Task: estimate the a hydrogen-like model (on r2SCAN+rVV10's band mass) result for the Ba_{Cs} defect in Cs₄SCl₂ (I4₁/amd, No. 141) (remark: a hydrogen-like estimate).
Answer: dopant donor ionisation energy from the conduction-band edge calculated with HSE06 0.14 eV and distance of the deepest charge transition level from the closer band edge, calculated with HSE06 0.14 eV

Q: What does r²SCAN give for TiNbSbO₆ (P2₁/c, No. 14)?
A: The volume is 12.3 Å³ per atom.

Q: What does r2SCAN+rVV10 give for a (110)-oriented surface of Si₂BAs (I4̄2d, No. 122)?
A: The surface energy is 1.84 J/m².

Q: What does r²SCAN give for a (131)-oriented surface of scandium titanium nitride ScTi₅N₆ (C2/m, No. 12)?
A: The surface energy is 1.47 J/m².

Task: estimate the r2SCAN, against HSE06's band edges result for the Cu_{Mg} defect in bismuth magnesium oxide Bi₂MgO₅ (Pbca, No. 61).
Answer: donor transition level below the conduction band minimum 0.90 eV and deepest defect level measured from the nearest band edge 0.76 eV

Task: estimate the r²SCAN result for GeSiTe₃ (P2₁/c, No. 14).
Answer: rigidity modulus 5 GPa and modulus of elasticity 13 GPa

Task: estimate the r²SCAN result for Ta₄SiC₂ (P6₃/mmc, No. 194).
Answer: volume 13.7 Å³ per atom

Task: estimate the HSE06 result for CuMgInTe3 (C2221).
Answer: calculated energy band gap 1.49 eV

Task: estimate the r²SCAN result for La3ScO6 (Ia-3) (no spin).
Answer: ΔE_f -3.64 eV per atom

Task: estimate the r2SCAN+rVV10 result for InAl2Sb3 (Cc).
Answer: effective static dielectric constant seen by a point charge 12.9

Q: What does HSE06+D3 give for In2BiP (I-42d)?
A: The calculated energy band gap is 0.00 eV.

Task: estimate the HSEsol result for ZrGeO₄ (I4₁/a, No. 88).
Answer: volume 10.2 Å³ per atom
As measured, it has a volume of 10.41 Å³/atom (diffraction).

Task: estimate the r²SCAN result for Ti11IrB24 (R-3m).
Answer: ΔE_f -0.97 eV per atom

Q: What does HSE06 give for Cu₂CdSiSe₄ (Pmn2₁, No. 31)?
A: The calculated energy band gap is 1.62 eV.

Q: What does r²SCAN give for the cobalt nickel silicide CoNi₃Si₈ (Pm3̄m, No. 221)?
A: The rigidity modulus is 86 GPa and the modulus of elasticity is 221 GPa.

Task: estimate the r²SCAN result for a (001)-oriented surface of Ca₂Zn(PO₄)₂ (P1̄, No. 2).
Answer: valence band maximum below the vacuum level 7.26 eV

Q: What does r²SCAN give for the calcium iridium oxide Ca₂Ir₃O₈ (C2/m, No. 12)?
A: The mass density is 7.71 g cm⁻³, the E_compound − E_competing phases is 55 meV/atom and the E_coh per atom is 5.34 eV per atom.

Q: What does r²SCAN give for a (301)-oriented surface of FeNi₈ intermetallic (I4/mmm, No. 139) (remark: on (301), next to Fe and Ni)?
A: The r2SCAN dissociative adsorption energy of H₂ (adjacent fragments) is -1.12 eV.

Task: estimate the r²SCAN result for wurtzite-kesterite Ag₂ZnSiS₄.
Answer: B_0 67 GPa

Q: What does r2SCAN+U give for LaCuO3 (Pm-3m)?
A: The maximum local moment m_max is 0.77 μB, the spontaneous magnetization is 0.00 T and the energy advantage of parallel spin alignment over the best alternative arrangement is -137 meV per magnetic atom.

Task: estimate the HSE06 result for the cesium gold germanide Cs₃AuGe₄ (Pmmn, No. 59).
Answer: calculated direct band gap 1.45 eV and calculated E_gap with SO coupling 1.24 eV

Q: What does r2SCAN for the defects, against the other code's G0W0 band edges give for rock-salt SrO (Fm-3m)?
A: The p-type pinning energy E_pin(p) − E_VBM(G₀W₀) is 0.75 eV and the n-type doping limit below the G0W0 CBM is -0.09 eV.

Task: estimate the a fit to the RPA's screening (on r2SCAN's bands) result for the strontium gallium nitride Sr₃Ga₃N₅ (P1̄, No. 2).
Answer: range-separation parameter 1.34 Å⁻¹

Task: estimate the RPBE result for HfTaAs (Pnma) (compare: mixture).
Answer: volume V from the Hammer–Hansen–Nørskov functional (RPBE) 18.39 Å³ per atom and ΔE_f (RPBE) -0.635 eV per atom

Q: What does learned potential, on a structure that it relaxed and DFT didn't give for a (102)-oriented surface of ruthenium tungsten silicide Ru₂WSi (P4/mmm, No. 123) (slab: large)?
A: The adsorption energy of CO predicted by a machine-learned interatomic potential on its own optimized structure, with no DFT optimization is -1.837 eV.

Task: estimate the r²SCAN result for the palladium chromium oxide PdCr₂O₆ (Pnnm, No. 58).
Answer: calculated energy band gap 0.59 eV

Task: estimate the r²SCAN result for the copper chromium vanadium sulfide CuCrVS₄ (Imma, No. 74).
Answer: mass density 4.10 g cm⁻³, E_compound − E_competing phases 4 meV/atom, E_coh per atom 4.36 eV per atom and electronic DOS g(E_F) 0.33 per eV per atom

Q: What does r2SCAN+rVV10 give for ordered CdTe₀.₂₅Se₀.₂₅S₀.₅ (I4̄, No. 82)?
A: The rigidity modulus is 15 GPa and the modulus of elasticity is 41 GPa.

Q: What does r²SCAN give for Rb2InGe4As7 (Cm)?
A: The ΔE_f is -0.27 eV per atom.

Q: What does r²SCAN give for a (100)-oriented surface of thulium platinum silicide TmPt₃Si₂ (C2/m, No. 12)?
A: The surface energy is 1.55 J/m².

Q: What does r²SCAN give for Co4AlGe3 (R3)?
A: The energy cost of the most favourable interchange of two atoms of different species is 0.05 eV.

Q: What does GW (G0W0 from r2SCAN) give for corundum-type Ga₂O₃ (start: r²SCAN)?
A: The calculated energy band gap is 5.24 eV.
Experimentally, it has a band gap of 5.1 eV (α, corundum).